{"formula": "Cu5As2", "sg": "Ibam", "xc": "r2SCAN", "volume [Å³ per atom]": 13.4, "experimental value": "volume 13.57 Å³/atom (diffraction)"}
{"formula": "B2 Dy1 Ru1", "sg": "Pnma, No. 62", "xc": "isotropic Eliashberg theory in r²SCAN", "superconducting temperature by isotropic Eliashberg theory [K]": 19.9}